Mo3S2Se4 (space group Cm) / r2SCAN+D3(BJ) / mean atomic volume 19.5 Å^3/atom
Ba2ZnF6 (space group I4/mmm) / AM05 / mean atomic volume 14.8 Å^3/atom
CoAu3 (space group Pm-3m) / DFT (PBEsol) (remark: not the ground state) / mean atomic volume 15.6 Å^3/atom
Rb2CuBrCl2I (space group Amm2) / hybrid DFT (HSE06) (remark: not the ground state) / mean atomic volume 37.7 Å^3/atom
KBrI6 (space group R-3m) / PET-OMat-S (machine-learned potential) (remark: doubtful: it relaxed to a cell whose proportions differ from the given one's by over 8%) / mean atomic volume 51.6 Å^3/atom
Mg2Pd (space group Fm-3m) / CHGNet 0.3.0 (machine-learned potential) / mean atomic volume 21.3 Å^3/atom
B2CSe (space group I-42d) / DFT (r2SCAN) / mean atomic volume 9.9 Å^3/atom
SrHOCl (space group P3m1) / optB88-vdW / mean atomic volume 18.1 Å^3/atom
BaGe6 (space group Cmcm) / HSEsol / mean atomic volume 23.1 Å^3/atom [observed: volume = 22.73 Å³/atom (293 K, diffraction)]
1T-HfSe2, +1.5% uniaxial deformation along [1-100] / DFT (LDA) / mean atomic volume 23.2 Å^3/atom
HgIn4Sb4Se (space group R3m) / SOGGA / mean atomic volume 33.2 Å^3/atom
Mg3BN3 (space group P4/mmm) / MS1 / mean atomic volume 10.7 Å^3/atom [observed: Mg3BN3 (P63/mmc): volume = 12.46 Å³/atom (diffraction)]
Ti4InSn (space group P-6m2) / LAK / mean atomic volume 19.0 Å^3/atom
Ti2VSi3 (space group Amm2) / DFT (PBEsol) / mean atomic volume 13.7 Å^3/atom
ZnCoS2 (space group P-4m2) / r2SCAN+rVV10 / mean atomic volume 18.8 Å^3/atom
Ti4W5 (space group I4/mmm), +1.2% uniaxial deformation along [100] / PET-MAD-S 1.6 (machine-learned potential) / mean atomic volume 16.3 Å^3/atom